Formula & Symmetry & System & Functional & Remark & top zone-centre optical mode [1/cm] & experiment \\
\hline
marcasite-type RuSb2 & Pnnm & -1.2% biaxial strain in the (001) plane & vdW-DF-C09 & without LO-TO splitting & 260 & - \\
2H-gallium(III) arsenide & - & uniaxial [11-20] strain of +1.2% & GFN1-xTB (tight binding) & without LO-TO splitting & 214 & GaAs (P63mc): highest zone-centre phonon 267 cm⁻¹ (nanostructure, Raman scattering at room temperature) \\
ScInN2 & R-3m & -3.6% biaxial strain in the (0001) plane, other dimensions held & PBEsol & without LO-TO splitting & 642 & - \\
CeMg & Pm-3m & uniaxial [001] strain of +1.6% & PW91 & without LO-TO splitting & 214 & - \\
4H-Ge & P63/mmc & +3% biaxial strain in the (10-10) plane, other dimensions held & Tersoff (force field) & without LO-TO splitting & 313 & unstrained Ge (diamond, Fd-3m): highest zone-centre phonon 300.7 cm⁻¹ (single crystal, 298 K, Raman scattering) \\
GePb2O6 & C222 & - & MACE-MPA-0 (machine-learned potential) & without LO-TO splitting & 730 & - \\
RuCoAl2 & Fm-3m & -2.4% uniaxial strain along [111], other dimensions held & PBE & without LO-TO splitting & 372 & - \\
CuPt-ordered InGaAs2 & R3m & (0001)-plane biaxial strain: +0.5% & PET-OMAD-S (machine-learned potential) & without LO-TO splitting & 239 & - \\